{"formula": "TaMo₃O₈ (tantalum molybdenum oxide)", "sg": "No. 148", "xc": "r2SCAN", "cell volume per atom [Å³/atom]": 11}
{"formula": "W-Mg compound WMg₆", "sg": "No. 225", "xc": "PBEsol", "cell volume per atom [Å³/atom]": 22}
{"formula": "AgPdSn", "sg": "F-43m", "xc": "r2SCAN", "cell volume per atom [Å³/atom]": 21}
{"formula": "thortveitite-type manganese pyrovanadate", "case": "-1.6% biaxial strain in the (001) plane", "xc": "r2SCAN", "cell volume per atom [Å³/atom]": 12, "experimental value": "unstrained Mn2V2O7 (C2/m): volume 12.85 Å³/atom (diffraction)"}
{"formula": "C4H24Cl2N8NiO8S4", "sg": "P-1", "xc": "rVV10", "cell volume per atom [Å³/atom]": 10}
{"formula": "indium selenoiodide (InSeI)", "sg": "No. 156", "xc": "r2SCAN+D3(BJ)", "cell volume per atom [Å³/atom]": 31, "experimental value": "InSeI (I41/a): volume 36.45 Å³/atom (diffraction)"}
{"formula": "Cu2BiScSe4", "sg": "Fmm2", "xc": "PET-OMat-S+D3(BJ) (machine-learned potential)", "cell volume per atom [Å³/atom]": 25}
{"formula": "C₂Ge₅SiSn₂", "sg": "No. 8", "case": "+1% biaxial strain in the (001) plane", "xc": "r2SCAN", "cell volume per atom [Å³/atom]": 20}